DFT results

Compound  Space group  Case  measured  Theory  Calculated band gap [eV]
AgAsSe2  R3m  on the lattice of NaAsSe2  unstrained AgAsSe2 (rocksalt (B1), Fm-3m): band gap 0.9 eV  PBE0  1.15
AlAg2BS4  I-4  -0.75% biaxial strain in the (001) plane  -  PBEsol0  3.84
AuRb5O2Te  P4/mmm  on the lattice of K5AuO2Te  -  DFT-PBEsol  1.19
AgLuOS  Cmme  -  -  r2SCAN+D3(BJ)  1.67
Mg2Pb4S3Se3  C2/m  on the lattice of Pb4Cd2S3Se3  -  DFT-PBEsol  0.64
cadmium lead selenide CdPbSe2  P4/mmm  -  -  HSEsol  0.00
MoW3S3Se5  P3m1  -2% biaxial strain in the (0001) plane  -  HISS  1.28
PtS  P42/mmc  -2.4% biaxial strain in the (110) plane  unstrained PtS (tetragonal, B17, P42/mmc): optical gap 0.8 eV (polycrystal)  M08-HX  4.30
Be2Cs2Br5Cl  Cm  -  -  MS2  5.39
AsSI  P3m1  -  -  HSE06+D3  2.10
ecandrewsite (TiZnO3)  -  -  band gap 3.1 eV  HISS  5.68
SrCu2SiS4  I-42m  -  SrCu2SiS4 (trigonal): band gap 3.04 eV  HISS  2.98
Zr-Pd-Zn compound ZrPd2Zn3  P4mm  on the lattice of TiPd2Zn3  -  mBEEF  0.00
BAl2N3  Cc  -  -  PBE0-1/3  5.59
lithium oxide Li2O  P42/mnm  -  Li2O (Fm-3m): band gap 8.0 eV  DFT (LDA)  3.42
CdAt2  P42/nmc  -  -  RS-DDH  2.56
Zn3BeS2Se2  Amm2  -  -  DFT-HSE06  3.17
barium nickel fluoride BaNiF6  R-3m  +2% uniaxial strain along [1-100]  -  r2SCAN0  4.94
rubidium scandium oxide RbScO2  P63/mmc  -  -  DFT-HSE06  5.09
paramontroseite VO2  Pnma  +5.4% shear strain between [001] and [100]  unstrained VO2 (monoclinic M1, P21/c): band gap 0.7 eV (approximate, insulating phase below 68 C)  DFT (LDA)  0.00
La-Cu compound La5Cu  P4/mmm  -  -  DFT-r2SCAN  0.00
gallium aluminum nitride Ga2Al3N5  I4/mmm  -  Ga2Al3N5 (alloy, P63mc): band gap 5.0 eV (film, 10 K, band-edge photoluminescence peak)  LAK  2.96
calcium lead sulfide CaPbS2  C2/m  -  -  GW (G0W0@r2SCAN)  2.56
Hf-Zr-Zn compound HfZrZn2  P4/mmm  -  -  DFT (LDA)  0.00
alpha-AgGaO2  R-3m  at 2.5 GPa  AgGaO2 (3-layer polytype, R-3m) at ambient pressure: band gap 2.5 eV (powder, diffuse reflectance)  M06-SX  2.49
Mg2ScCu  P4mm  -  -  DFT-HSE06  0.00
AgPt  P4/mmm  1 + 1 superlattice  -  optB86b-vdW  0.00
Nb-Pt compound Nb2Pt  I4/mcm  -1.6% biaxial strain in the (001) plane  unstrained Nb2Pt (P42/mnm): band gap 0 eV (a metal, no gap)  HISS+SOC  0.00
Cd6Te5Se  Cm  +2.25% biaxial strain in the (010) plane, other dimensions held  -  AK13  1.53
SrBaSbF  P4/nmm  on the lattice of BaSrBiF  -  r2SCANh  1.68
barium cadmium nitride BaCd2N2  P-3m1  -  -  HISS+SOC  1.28
BaSrZn2Sn2  P-3m1  -  -  DFT (LDA)  0.00